How well do first-principles methods describe Nd2Fe2O3Se2 (I4/mmm)?

Lattice constant a
- lab: 4.03 Å (powder X-ray diffraction)
- calculated, PBEsol: 3.935 Å

Lattice constant c
- lab: 18.441 Å (powder X-ray diffraction)
- calculated, PBEsol: 18 Å